GGA-PBE gives kagome FeSn in P6/mmm (remark: not the ground state) a formation energy of 0.0 eV atom⁻¹.
HSE03 predicts that Hf2ZrSiO8 in C222 (on the lattice of Hf2ZrTiO8) has a calculated minimum direct band gap of 5.263 eV.
PBE+D3(BJ) gives WSSe in P-6m2 (-3% biaxial strain in the (0001) plane) a static relative permittivity of 13.
GGA-PBE predicts that orthorhombic ZnSiN2 in Pna21 has a static relative permittivity of 10.
When unstrained SrGa2As2 (monoclinic, P2/m) is measured, the density is 5.175 g/cm³ (200 K, X-ray density). GGA-PBEsol gives monoclinic SrGa2As2 in #14 (-2% biaxial strain in the (001) plane) a unit-cell parameter a of 7.097 angstrom, a b-axis lattice constant of 9.525 angstrom, a c-axis lattice parameter of 7.544 angstrom, a crystal density of 5.432 g/cc, a nearest-neighbor distance averaged over all atoms of 2.605 angstrom and a shortest center-to-vertex distance in the Sr coordination polyhedron of 3.113 angstrom.
MACE-MPA-0 (machine-learned potential) gives ZrGeSiO6 in P2 (remark: without LO-TO splitting) a maximum zone-center phonon frequency (no LO-TO splitting) of 979 cm^-1.
r2SCAN meta-GGA gives BaCaHf2O6 in P4/mmm (remark: doubtful: it includes the strain energy of another functional's geometry) a formation energy of -3.7 eV atom⁻¹.
Experimentally, unstrained InBO3 (R-3c) has a refractive index of 1.8488 (in the basal plane, minimum-deviation prism). GGA-PBEsol predicts that calcite-type indium borate (-1.5% biaxial strain in the (0001) plane, other dimensions held) has a lowest optical-branch frequency at the BZ center (negative for an imaginary mode) of 140.0 cm^-1, a direction-averaged optical dielectric constant of 3.632, an isotropically averaged refractive index n(λ → ∞) of 1.906 and a birefringence n∥ − n⊥ relative to the optic axis of -0.117.
Experimentally, unstrained AlN (wurtzite, P63mc) has a band gap of 6.3 eV (298 K). HSE06 hybrid DFT gives wurtzite aluminum nitride (-2.4% biaxial strain in the (0001) plane) a calculated minimum direct band gap of 6.149 eV.
HSE06 hybrid DFT predicts that a sheet of WMoS2Se2 has an ionisation energy of 5.9 eV.
GGA-PBEsol predicts that Heusler MnPd2Sb (-0.8% uniaxial strain along [001]) has a calculated band gap Eg of 0.0 eV.
DFT-LDA predicts that tetragonal Ti2NbW3Al10 in #99 has a unit-cell parameter a of 3.820 angstrom, a c-axis lattice parameter of 16.39 angstrom, a crystal density of 7.012 g/cc and a nearest-neighbor distance averaged over all atoms of 2.702 angstrom.
PET-OMat-S (machine-learned potential) predicts that Ti6SeS5 in P-6m2 has a B0 of 133 GPa.
PBE+U predicts that BaZn2V2O8 in P-3m1 has a volume per atom of 18 Å3/atom.
GGA-PBEsol predicts that cubic NiCu in #221 (remark: without LO-TO splitting) has a maximum zone-center phonon frequency (no LO-TO splitting) of 274 cm^-1.
DFT-LDA gives ScPO4 in I-4 a formation energy of -3.1 eV atom⁻¹.
PET-OMAD-S (machine-learned potential) gives monoclinic Sc5InN6 in #10 (+1% uniaxial strain along [010]) a volume per atom of 11 Å3/atom.
GLLB-SC predicts that a sheet of Mg2SnSe6S has a hole effective mass mh* harmonically averaged over directions of 0.670 m_0.
GGA-PBEsol gives orthorhombic Cd2ZnS2Se in #44 (-2.4% uniaxial strain along [010]) a strain energy per atom of 2.790 meV atom⁻¹ and a stress along the uniaxial loading direction (positive for tension) of -1.470 GPa.
Stillinger-Weber (force field) predicts that Cd2ZnS3 in I-4m2 (+3% biaxial strain in the (001) plane) has a volume per atom of 24 Å3/atom.
TPSS gives NaCl-type strontium sulfide (at 1.5 GPa) an electron effective mass of 0.40 m_0.
GGA-PBEsol predicts that tetragonal Co2ZrSi2 in #139 (-1.5% biaxial strain in the (001) plane) has a DOS at EF of 0.441 states/eV per atom, a strain energy per atom of 7.026 meV atom⁻¹ and an average in-plane stress (tensile positive) of -5.969 GPa.
DFT-LDA predicts that tetragonal ReMoO6 in #128 has a S-wave velocity of the polycrystalline material of 4.511 km s⁻¹ and a θD from the mean sound velocity of 622.8 K.
GGA-PBEsol predicts that orthorhombic Cd3HgS2Se2 in #25 (-1.5% biaxial strain in the (100) plane) has a unit-cell parameter a of 4.288 angstrom, a b-axis lattice constant of 4.160 angstrom, a c-axis lattice parameter of 11.72 angstrom, a crystal density of 6.038 g/cc, a nearest-neighbor distance averaged over all atoms of 2.556 angstrom and a shortest center-to-vertex distance in the Hg coordination polyhedron of 2.548 angstrom.
GGA-PBEsol predicts that trigonal RuCo in #156 (+0.8% uniaxial strain along [0001]) has an average transverse strain of -0.178 %.
GGA-PBEsol predicts that MoReS2Se2 in P3m1 (remark: doubtful: it includes the strain energy of another functional's geometry) has a formation energy of -0.5 eV atom⁻¹.
Measurements on Si3N4 (amorphous) find an electron mass of 0.5 m_e (film, approximate value). GFN1-xTB (tight binding) gives α-silicon nitride (-0.5% biaxial strain in the (0001) plane) an electron effective mass of 0.91 m_0.
PET-OMat-S+D3(BJ) (machine-learned potential) predicts that hexagonal Mo2Se3Te in #187 (P3m1 order with 15% unlike pairs) has a formation energy of -0.6 eV atom⁻¹.
PET-MAD-S 1.6 (machine-learned potential) predicts that Pb3Si in P3m1 has an elastic stiffness coefficient c44 of 11.88 GPa.
rVV10 gives trigonal ZrSnTe4 in #164 a volume per atom of 33 Å3/atom.
GGA-PBE gives tetragonal SrLaGaO4 (strontium lanthanum gallate) in #107 (-0.5% biaxial strain in the (100) plane) a volume per atom of 14 Å3/atom.
LAK predicts that trigonal MnRu2CoGe2 in #156 has a DOS near EF (about ±0.2 eV) of 0.404 states/eV per atom, a spin polarization around the Fermi energy of 34.43 % and a maximum site-projected spin moment of 3.568 μB.